DFT results

According to a Pourbaix diagram (r²SCAN+U, with tabulated energies of ions and oxides), monoclinic NiWO4 (P2/c) has a highest atomic fraction in aqueous or gaseous species (excluding O and H atoms) at pH 0 over the potential range 1.23 to 1.8 V of 50 %, a V(O-containing solid products)/V(parent) at maximum ΔG_pbx over 1.23 to 1.8 V, pH 0 of 0.8 and a max. ΔG_pbx (pH 0, 1.23 to 1.8 V) of 0.12 eV per atom.